Computed values

r2SCANh run on ordered Ba0.25Ca0.75TiO3 in I4mm, tetragonal finished: computed electronic band gap Eg with SOC included = 3.45 eV, calculated density = 4.39 g/cc, ΔE vs. competing phases = 44 meV per atom
HSE06+D3 run on CdGa9Sb9Se in R3m finished: computed electronic band gap Eg with SOC included = 0.58 eV, calculated density = 5.75 g/cc, ΔE vs. competing phases = 5 meV per atom
r2SCAN's bands with HSE06's correction to the gap (with spin-orbit coupling) run on NaInSe2 in R-3m, temperature: 300, carriers: electrons, doping: 19 finished: computed electronic band gap Eg with SOC included = 1.79 eV
HSE06 hybrid DFT run on Ca4MgZn(AsO4)4·4H2O in P-1 finished: computed electronic band gap Eg with SOC included = 5.85 eV
r2SCANh run on InGa7O12 in P-1 finished: computed electronic band gap Eg with SOC included = 3.78 eV, calculated density = 6.09 g/cc, ΔE vs. competing phases = 7 meV per atom
r2SCAN's bands with HSE06+D3's correction to the gap (with spin-orbit coupling) run on ottemannite Sn2S3 in Pnma, temperature: 600, carriers: holes, doping: 19 finished: computed electronic band gap Eg with SOC included = 1.05 eV; vs lab value: Sn2S3 (Pnma): band gap = 1.14 eV (powder, optical measurement)
HSE06 hybrid DFT run on ordered Ba1.5Sr0.5CaWO6 in P1, triclinic finished: computed electronic band gap Eg with SOC included = 4.43 eV
derived from HSE06 and from r2SCAN's bands fitted to HSE06's (with spin-orbit coupling) run on ordered ZnSe0.5S0.5 in P-4m2, tetragonal finished: computed electronic band gap Eg with SOC included = 2.66 eV
HSE06 hybrid DFT run on CeHf7O16 in P1 finished: computed electronic band gap Eg with SOC included = 3.74 eV, calculated density = 9.94 g/cc, ΔE vs. competing phases = 44 meV per atom
r2SCAN's bands with HSE06's correction to the gap (with spin-orbit coupling) run on ordered Mg0.5Hg0.5Se0.5S0.5 in P3m1, trigonal, temperature: 900, carriers: holes, doping: 19 finished: computed electronic band gap Eg with SOC included = 1.48 eV
r2SCAN's bands with HSE06's correction to the gap (with spin-orbit coupling) run on As4Si3 in P-43m, cubic, temperature: 600, carriers: holes, doping: 19 finished: computed electronic band gap Eg with SOC included = 0.88 eV
r2SCAN meta-GGA run on PbSb2Te4 in R-3m, rhombohedral, temperature: 900, carriers: electrons, doping: 19 finished: computed electronic band gap Eg with SOC included = 0.13 eV